First-principles data

Q: What does r²SCANh+SOC give for magnesium lanthanum copper phosphide (MgLaCuP₂) [P3m1] (-2.4% biaxial strain parallel to (112̄0))?
A: The volume is 20.0 Å³ per atom.

Q: What does DFT-r2SCAN give for Y2SbTe [C2/m]?
A: The volume is 29.7 Å³ per atom.

Task: estimate the DFT-PBEsol result for intermetallic LuZnGa₅ [P4/mmm].
Answer: volume 18.0 Å³ per atom

Task: estimate the DFT-HSE06 result for InAl₆Sb₃As₄ [C2/m].
Answer: volume 21.0 Å³ per atom

Q: What does OFR2 give for KAuSe [Cmcm]?
A: The volume is 28.7 Å³ per atom.
In experiments on KAuSe (Cmcm), the volume is 29.27 Å³/atom (diffraction).

Q: What does DFT-r2SCAN give for La₂Y₂O₄TeSe [Amm2] (-2% biaxial strain parallel to (001))?
A: The volume is 19.5 Å³ per atom.

Q: What does HSEsol give for intermetallic LaAgZnGa₂ [I4̄m2]?
A: The volume is 19.9 Å³ per atom.

Q: What does MACE-MPA-0 (machine-learned potential) give for intermetallic Mg₆Cu₂Pd [P3̄m1]?
A: The volume is 17.9 Å³ per atom.